First-principles data

Crystal  Space group  Case  Theory  Volume [Å3/atom]  experiment
ordered In0.5Ga0.5Se  #164  -1.2% equibiaxial strain in (0001)  DFT (LDA)  25  -
Zr3GeO8  #47  uniaxially strained by +2% along [010]  rigid-ion Morse (force field)  12  unstrained Zr3GeO8 (I-42m): volume 10.91 Å³/atom (diffraction)
tantalum niobium vanadium nitride (TaNbVN3)  #6  +1.2% equibiaxial strain in (100)  DFT-PBE  10  -
ordered Pt2Si0.25Ge0.75  #187  -  DFT-PBE  16  -